Task: estimate the DD-r2SCANH result for ZnWO4 (P2/c) (-2.4% uniaxial strain along [001]).
Answer: calculated smallest direct gap 5.107 eV

Task: estimate the OFR2 result for MgGaAlO<sub>4</sub> (Imma).
Answer: calculated smallest direct gap 4.098 eV

Task: estimate the HSE06 result for CsScS<sub>2</sub> (C2/c).
Answer: calculated smallest direct gap 3.730 eV

Q: What does r2SCAN give for CaOBr (C2/m)?
A: The calculated smallest direct gap is 3.999 eV.

Task: estimate the r2SCAN+D4 result for ZnIn<sub>2</sub>O<sub>4</sub> (R3m).
Answer: calculated smallest direct gap 1.067 eV

Task: estimate the B3LYP+SOC result for CaN<sub>6</sub> (Fddd).
Answer: calculated smallest direct gap 5.069 eV

Task: estimate the HSE06+D3 result for NaInP<sub>2</sub>Se<sub>3</sub>S<sub>3</sub> (P1) (at the lattice parameters of NaAlP<sub>2</sub>Se<sub>3</sub>S<sub>3</sub>).
Answer: calculated smallest direct gap 2.966 eV

Q: What does HSE06 give for CaAg<sub>2</sub>Te<sub>2</sub> (P-3m1) (at the lattice parameters of SrAg<sub>2</sub>Te<sub>2</sub>)?
A: The calculated smallest direct gap is 1.646 eV.

Task: estimate the PBEsol0 result for NaLuO<sub>2</sub> (P6<sub>3</sub>/mmc).
Answer: calculated smallest direct gap 5.906 eV

Q: What does HSE06 give for CaAgGaTe<sub>3</sub> (Cm)?
A: The calculated smallest direct gap is 1.061 eV.

Q: What does HSE06 give for Cs<sub>2</sub>LaBiS<sub>4</sub> (P2/m) (at the lattice parameters of Cs<sub>2</sub>LaBiSe<sub>4</sub>)?
A: The calculated smallest direct gap is 2.547 eV.

Q: What does evGW0@r2SCAN give for NaInS2 (P-3m1)?
A: The calculated smallest direct gap is 3.536 eV.

Task: estimate the DSH+SOC result for Ba<sub>2</sub>Lu<sub>2</sub>O<sub>5</sub> (P4/mmm) (biaxial ε<sub>∥</sub> = +1.5%, (001) plane).
Answer: calculated smallest direct gap 4.695 eV

Q: What does HSE06 give for RbLiTiF<sub>6</sub> (P312)?
A: The calculated smallest direct gap is 7.297 eV.

Task: estimate the r2SCAN50+SOC result for rhombohedral LaAlO<sub>3</sub> (R-3c) (+1.2% [1-100] uniaxial strain).
Answer: calculated smallest direct gap 8.312 eV
Experimentally, unstrained LaAlO3 (perovskite, R-3c) has a band gap of 5.6 eV.

Task: estimate the r2SCAN result for hexagonal BaF<sub>2</sub>.
Answer: calculated smallest direct gap 6.795 eV
As measured, BaF2 (fluorite, Fm-3m) has a smallest direct gap of 11.0 eV (single crystal, Γ15-Γ1 interband transition, above exciton peak, reflection spectra).

Task: estimate the WC result for InGa<sub>3</sub>P<sub>2</sub>As<sub>2</sub> (R3m) (remark: doubtful: the gap is so narrow that the bands may be crossed or inverted).
Answer: calculated smallest direct gap 0.118 eV

Task: estimate the rMS-RPBEl result for LiNbO3-type MgSiO<sub>3</sub> (under 3 GPa).
Answer: calculated smallest direct gap 5.943 eV
As measured, MgSiO3 (enstatite, Pbca) at ambient pressure has a band gap of 8.8 eV (300 K, normal-incidence specular reflectance).

Task: estimate the r2SCAN+D4+SOC result for Cd<sub>2</sub>Zn<sub>3</sub>O<sub>5</sub> (Cm) (-2.4% [100] uniaxial strain).
Answer: calculated smallest direct gap 0.469 eV
Measurements on Cd0.4Zn0.6O (alloy, wurtzite, P63mc) find an optical gap of 2.95 eV (direct, electrodeposited polycrystalline film, optical transmission).

Task: estimate the HSE12s result for Tl<sub>2</sub>SrSnTe<sub>4</sub> (I-42m).
Answer: calculated smallest direct gap 1.155 eV

Task: estimate the LC-ωPBE result for rocksalt BaO (Fm-3m) (under 0.5 GPa).
Answer: calculated smallest direct gap 8.465 eV
Experiment gives BaO (NaCl type, Fm-3m) at ambient pressure a smallest direct gap of 3.98 eV (single crystal, 2 K, direct gap at X point).

Q: What does HSE06 give for Na<sub>5</sub>PS (P4/mmm)?
A: The calculated smallest direct gap is 1.537 eV.

Task: estimate the HSE06 result for ZnAlAsS (R3m) (-3.6% biaxial (0001) strain at constant perpendicular cell length).
Answer: calculated smallest direct gap 2.386 eV

Q: What does HSE06 give for RbAcSeTe (R3m)?
A: The calculated smallest direct gap is 3.147 eV.

Q: What does HSE06+D3 give for β-GaSe?
A: The calculated smallest direct gap is 1.952 eV.
Measurements on GaSe (P63/mmc) find a smallest direct gap of 1.97 eV (powder, diffuse reflectance).

Task: estimate the MS2 result for Rb<sub>2</sub>LiAlF<sub>6</sub> (P-3m1) (biaxial ε<sub>∥</sub> = -2%, (11-20) plane).
Answer: calculated smallest direct gap 7.717 eV

Task: estimate the HSEsol result for NaLi<sub>3</sub>Se<sub>2</sub> (P-4m2).
Answer: calculated smallest direct gap 3.800 eV

Q: What does HSE06 give for Al<sub>5</sub>As<sub>4</sub>Sb (I-4m2) (+1% [001] uniaxial strain)?
A: The calculated smallest direct gap is 1.851 eV.

Q: What does PBEsol give for SrZnCdF<sub>6</sub> (P312) (biaxial ε<sub>∥</sub> = -1%, (0001) plane)?
A: The calculated smallest direct gap is 4.330 eV.

Task: estimate the r2SCAN result for AlHBr (C2/m) (on the lattice of InHBr) (remark: doubtful: it relaxed to a cell whose proportions differ from the given one's by over 8%).
Answer: calculated smallest direct gap 2.274 eV

Task: estimate the mBEEF result for BeZnSTe (R3m) (+1.6% uniaxial strain along [0001], other dimensions held).
Answer: calculated smallest direct gap 1.430 eV

Task: estimate the HSE06 result for beta-MoSi<sub>2</sub> (P6<sub>2</sub>22) (+2.4% biaxial (10-10) strain at constant perpendicular cell length).
Answer: calculated smallest direct gap 1.101 eV, E(ε) − E(0) 26.59 meV/atom and mean in-plane stress σ<sub>∥</sub> (positive = tensile) 12.71 GPa